DFT results

With DFT-HSE06, we obtain for Fe9Si3O16 (R3m) a computed lowest direct bandgap of 1.07 eV.
In experiments on ZrO2 (Fm-3m), the band gap is 5.8 eV (cubic fluorite, indirect). In experiments on ZrO2 (monoclinic, P21/c), the smallest direct gap is 5.3 eV (electron energy loss spectroscopy). With DFT-HSE06, we obtain for cubic ZrO2 (Fm-3m) a computed lowest direct bandgap of 5.38 eV and a computed Eg^SOC of 4.98 eV.
With DFT-HSE06, we obtain for monoclinic Tl₂YAuS₃ (C2/c) a computed lowest direct bandgap of 0.91 eV and a computed Eg^SOC of 0.66 eV.
Calculations on orthorhombic CoGaNbO₆ (P2₁2₁2₁) with r2SCAN+U yield a computed lowest direct bandgap of 1.82 eV.
Calculations on triclinic Ag₄CdFe₂SnO₈ (P1) with DFT-HSE06 yield a computed lowest direct bandgap of 1.43 eV.
Calculations on monoclinic Li₅AsO (P2₁/m) with DFT-HSE06 yield a computed lowest direct bandgap of 2.08 eV and a computed Eg^SOC of 2.06 eV.
Calculations on Lu2MgSnO6 (P21/c) with PBE0 yield a computed lowest direct bandgap of 6.51 eV and a ρ of 8.39 g/cc.
Calculations on monoclinic Zn₂S₃ (P2₁) with r2SCAN+rVV10 yield a computed lowest direct bandgap of 2.01 eV.